Task: estimate the PBEsol result for Ga3PAsSb (#20) (constrained to the Al3PAsSb lattice).
Answer: computed direct band gap 0.444 eV

Task: estimate the PBEsol result for Rh2LaP2 (#139).
Answer: computed energy band gap 0.00 eV

Q: What does r2SCAN give for BiRb2Cs (#225)?
A: The lowest optical phonon frequency at Γ (imaginary shown as negative) is 39.61 1/cm.

Task: estimate the r2SCAN result for Mg3ZnZr4Rh4 (I4mm).
Answer: ΔHf -0.55 eV/atom

Q: What does r2SCAN give for Ni2ZnSi2 (#139)?
A: The ΔHf is -0.09 eV/atom.

Task: estimate the r2SCAN result for Ga2Te3 (I41md) (-0.75% biaxial strain in the (001) plane).
Answer: lowest optical phonon frequency at Γ (imaginary shown as negative) 34.24 1/cm, mean electronic dielectric constant ε∞ 7.082 and directionally averaged long-wavelength refractive index 2.661

Q: What does HSE06+D3(BJ) give for 1T-TiS2 (P-3m1) (-1% uniaxial strain along [11-20])?
A: The strain energy is 0.950 meV atom⁻¹ and the uniaxial stress (tension positive) is -1.707 GPa.

Q: What does r2SCAN give for InAu2AsS4 (P1) (at 6 GPa)?
A: The average volume per atom is 20.1 Å³/atom.

Q: What does SCAN give for Al3NPAs (#156) (remark: doubtful: it includes the strain energy of another functional's geometry)?
A: The ΔHf is -0.64 eV/atom.

Q: What does TM give for AlCuRu2 (#47)?
A: The density of states within about 0.2 eV of the Fermi energy is 1.354 states/eV per atom and the Fermi velocity averaged over the Fermi surface is 3.251 10⁵ m/s.

Q: What does r2SCAN give for Ti2CAs (#166)?
A: The relative total energy (P63/mmc phase taken as zero) is 85.21 meV atom⁻¹.

Task: estimate the PET-OMat-S (machine-learned potential) result for Zn2RhTi3 (#99).
Answer: c44 87.91 GPa and Poisson's ratio νH in the Hill approximation 0.338

Q: What does optB88-vdW give for MgMoN2 (P63/mmc) (+2% biaxial strain in the (0001) plane)?
A: The average volume per atom is 10.3 Å³/atom.
When unstrained MgMoN2 (P63/mmc) is measured, the volume is 9.68 Å³/atom (298 K, diffraction).

Task: estimate the HSE06 result for In2Al4N3As3 (P3m1).
Answer: c33 211.4 GPa, c44 34.41 GPa, Poisson's ratio νH in the Hill approximation 0.331, speed of sound (longitudinal, polycrystalline) 5.606 km s⁻¹, shear sound speed (polycrystalline) 2.816 km s⁻¹ and Debye temperature from elastic constants 360.7 K

Task: estimate the r2SCAN result for Al4PAs2Sb (#111).
Answer: lowest optical phonon frequency at Γ (imaginary shown as negative) 92.93 1/cm, lattice thermal conductivity at 300 K, averaged over x, y and z 46.78 W m-1 K-1, in-plane (⊥ c) lattice thermal conductivity at 300 K 45.74 W m-1 K-1, c-axis lattice thermal conductivity at 300 K 48.88 W m-1 K-1 and orientation-averaged phonon thermal conductivity at 300 K for isotopically pure material 47.98 W m-1 K-1

Q: What does PBEsol give for VTaB4 (#191)?
A: The ΔHf is -0.76 eV/atom.